Crystal  Symmetry  Case  Method  Volume per atom [Å^3/atom]  measured
Ti4CN3  Cmmm  -0.5% biaxial strain in the (100) plane  GFN1-xTB (tight binding)  9.3  -
orthorhombic MgCd₂SSe₂  Imm2, orthorhombic  -  LDA  25.8  -
tetragonal tantalum dioxide (TaO₂)  I4₁/amd, tetragonal  -  LDA  11.4  TaO2 (I41/a): volume 11.31 Å³/atom (diffraction)
trigonal VReS₄  P-3m1, trigonal  +1% biaxial strain in the (0001) plane  PBE+D3(BJ)  16.6  -